First-principles data

Compound; Symmetry; System; Method; Remark; Result; measured
monoclinic CdMg₄Se₅; Cm; point defect V_Se⁰ (site 1 of 5), supercell size: 30 atoms, reference: pure elements; DFT-r2SCAN; -; defect formation energy 3.91 eV; -
orthorhombic HfSi₄Ti; F222; point defect Ta_Hf, 1 out of 6; PET-OMAD-S (machine-learned potential); -; substitution energy -0.14 eV; -
FeSi-type ruthenium monosilicide; -; -; DFT (LDA); -; computed smallest direct gap 0.330 eV; band gap = 0.26 eV (electrical transport)
cubic Cu₄Pd₃Zr; Im3̄m; -; DFT-PBEsol; doubtful: the cell and its end members may not have kept one structure; energy of mixing from CuZr and CuPd in the Pm-3m structure -49.16 meV/atom; -
monoclinic Cd₃Hg₂Te₅; Cm; point defect Zn_Cd (site 3 of 3), 1 out of 9; DFT-PBE; doubtful; substitution energy 0.06 eV; -
Cd3SSe2; P-3m1; neutral S vacancy, 24-atom cell; DFT-PBEsol; -; density of states within about 0.4 eV of the Fermi level 0.144 states/eV per atom; -
orthorhombic As₂CoFe; Pmn2₁; (100) surface plane, d_slab = 10.2 Å; DFT-PBEsol; doubtful; surface energy 1.91 J/m2; -
orthorhombic Ge₂PdPt; Pmn2₁; (100) surface plane, d_slab = 7.3 Å; DFT-PBE; doubtful: it includes the strain energy of another functional's geometry; surface energy 1.23 J/m2; -
monoclinic Au₅CuSn₆; C2/m; (100) surface plane, d_slab = 19.8 Å; DFT-r2SCAN; -; work function 4.67 eV; -
STeTi; -; point defect Te_Ti⁰ in a sheet, with +3% equibiaxial in-plane strain applied to a 36-atom cell; AM05; doubtful; ionization energy 4.81 eV; -
W2S3Te; P3m1; -; optB88-vdW; -; "computed widest gap near the Fermi level 0.442 eV; computed gap between filled and empty levels 0.442 eV"; -
Te6O11Br2; Cmcm; neutral O interstitial, 38-atom cell; PBE+D3(BJ); -; "computed widest gap near the Fermi level 1.051 eV; computed gap between filled and empty levels 0.960 eV"; -
rhombohedral ZnCl₂ (zinc dichloride); R3̄m; 2D sheet, 2 monolayers; PBE+D3(BJ); -; ionization energy 7.80 eV; -
tetragonal HfN₂Zr; P4/mmm; (110) surface plane, d_slab = 11.3 Å; DFT-PBE; -; work function 2.29 eV; -
orthorhombic PbAl₂O₄ (lead aluminate); Ama2; point defect Ge_Al, 1 out of 12; DFT-PBEsol; -; "lattice constant a 8.511 Å; lattice constant b 9.222 Å; lattice constant c 5.081 Å; mean distance from the doped site to its 4 nearest neighbours 1.771 Å; change in volume per atom 0.417 %"; -
monoclinic NbPdSe₆Ta; Cm; -; PBE+D3(BJ); -; energy of formation -0.68 eV/atom; -
CaMg2Bi2; P-3m1; -; DFT-PBE; -; volume 30.7 Å³/atom; volume = 29.76 Å³/atom (diffraction)
rhombohedral bismuth; -; (112̄0) surface plane, d_slab = 13.8 Å; DFT-PBE; -; surface energy 0.37 J/m2; Bi (phase not stated): mean surface energy = 0.55 J/m² (523 K)
orthorhombic CoFe₃; Cmmm; (010) surface plane, d_slab = 8.1 Å; DFT (LDA); -; "density of states within about 0.2 eV of the Fermi level 1.083 states/eV per atom; spin polarisation near the Fermi level -40.92 %; largest spin moment on one atom 2.659 μB"; -
Hg6S3Se2Te; P3m1; P substituting for S (site 3 of 3), 16.7% P; PBEsol+D3(BJ); doubtful; "net spin moment of the cell 0.237 μB; largest spin moment on one atom 0.036 μB"; -
trigonal CSi₅; P3m1; point defect V_Si⁰ (site 1 of 5), cell size N_atoms = 24; rev-vdW-DF2; doubtful; density of states within about 0.4 eV of the Fermi level 0.204 states/eV per atom; -
HfO₂ (hafnium dioxide); -; (100)-oriented film, t ≈ 7 Å, outermost O atoms replaced with S; DFT-PBEsol; -; "mean distance to the nearest neighbour 2.165 Å; height between the outermost atoms 7.348 Å; distance from a replaced site to the nearest atom of the rest of the film 2.508 Å"; -
cubic CrFeNi₄S₈; F4̄3m; -; AM05; doubtful: it includes the strain energy of another functional's geometry; energy of mixing from FeNi2S4 and CrNi2S4 in the Fd-3m structure 7.250 meV/atom; -
trigonal In₂PSb; P3m1; (112̄0) surface plane, d_slab = 6.5 Å; DFT (LDA); -; electron affinity 4.65 eV; -